First-principles data

Within HSE06 hybrid DFT, MnGe2I6 (space group C2/m) (on the lattice of MgGe2I6) is found to have a calculated band gap of 2.94 eV.
Within r2SCAN meta-GGA, SnHfO₄ (space group Pmn2₁, orthorhombic) is found to have a bulk modulus of 206 GPa.
Sr2Ca2Cd2As2SbP (space group Cm) was studied in WC (remark: doubtful: it includes the strain energy of another functional's geometry), where its energy of mixing from SrCaCdAsSb and SrCaCdAsP in the Cmc21 structure equals 13.20 meV/atom.
HfAu2In (space group Fm-3m) was studied in HSE06 hybrid DFT, where its calculated band gap equals 0.00 eV.
Within r2SCAN meta-GGA, In2GaAs3 (space group P3m1) (on the lattice of In2GaP3) (remark: without LO-TO splitting) is found to have a highest zone-center phonon of 296 cm⁻¹.
Within DFT (PBEsol), Ge₅Si₃C₆ (space group Cm, monoclinic) is found to have a bulk modulus of 156 GPa.
TiInNaF₆ (space group P312, trigonal) was studied in HSE06 hybrid DFT (remark: doubtful), where its electron effective mass equals 5.49 electron masses.
Within TPSS, CsAlTe2 (space group I4/mcm) is found to have a formation energy of -0.83 eV per atom.
In₃Pd₂ (space group P3̄m1, trigonal) was studied in rVV10, where its formation energy equals -0.41 eV per atom. As measured, it has a formation enthalpy of -285 kJ/mol (300 K, high-temperature direct drop calorimetry).
SeOF₂ (space group P2₁/m, monoclinic) (2 GPa) was studied in HSE06+D3, where its calculated smallest direct gap equals 5.642 eV.
PdTi₄ (space group I4/mmm, tetragonal) was studied in r2SCAN meta-GGA, where its density of states within about 0.2 eV of the Fermi level equals 1.278 states/eV per atom.
Within DFT (PBEsol), Ba3La (space group P-6m2) is found to have a density of states within about 0.2 eV of the Fermi level of 1.465 states/eV per atom and a mean Fermi velocity of 2.173 10⁵ m/s.
Cd₃Ir₂ (space group P3̄m1, trigonal) was studied in r2SCAN meta-GGA, where its density equals 12.44 g/cm³, its mean distance to the nearest neighbour equals 2.694 Å, its lattice constant a equals 4.519 Å, its lattice constant c equals 5.444 Å and its mean distance from the Cd site to its first shell of neighbours equals 2.939 Å.
Y3Ru2Au (space group P4/mmm) was studied in PET-OMat-S (machine-learned potential), where its elastic constant C44 equals 31.62 GPa, its Poisson's ratio (Hill average) equals 0.332, its longitudinal speed of sound in a polycrystal equals 4.088 km/s, its transverse speed of sound in a polycrystal equals 2.049 km/s and its elastic Debye temperature equals 248.5 K.
Al₄Nb₂Sc (space group I4/mmm, tetragonal) was studied in SevenNet-0 (machine-learned potential), where its volume equals 18.1 Å³ per atom.
AlB2-type NbB₂ (space group P6/mmm, hexagonal) was studied in DFT-LDA, where its lowest optical phonon at the zone centre (negative if imaginary) equals 443.0 cm⁻¹.
Within N12, CaRbH₂F (space group P4/mmm, tetragonal) (+0.8% uniaxial deformation along [100]) is found to have a calculated band gap of 3.06 eV.
Within DFT-LDA, Cu₄RhTi (space group F4̄3m, cubic) is found to have a volume of 12.0 Å³ per atom.
Within MS-PBEl, BaAu2Sn2 (space group I4/mmm) is found to have a calculated band gap of 0.00 eV.
Within SCAN, zinc-blende CdSe is found to have a calculated band gap of 0.90 eV. Experimentally, it has a band gap of 1.7 eV (sphalerite, 300 K, direct).
Within DFT (PBEsol), SnCa₂O₄ (space group Pbam, orthorhombic) is found to have a formation energy of -2.58 eV per atom.
Bi₂O₂Se (space group I4/mmm, tetragonal) was studied in HSE06 hybrid DFT, where its calculated smallest direct gap equals 2.180 eV.
Within HSE06 hybrid DFT, ZnCdMgSe₃ (space group P3m1, trigonal) is found to have a calculated band gap of 2.04 eV.
Nb3C2 (space group C2/m) was studied in optB86b-vdW (remark: doubtful: it includes the strain energy of another functional's geometry), where its formation energy equals -0.64 eV per atom.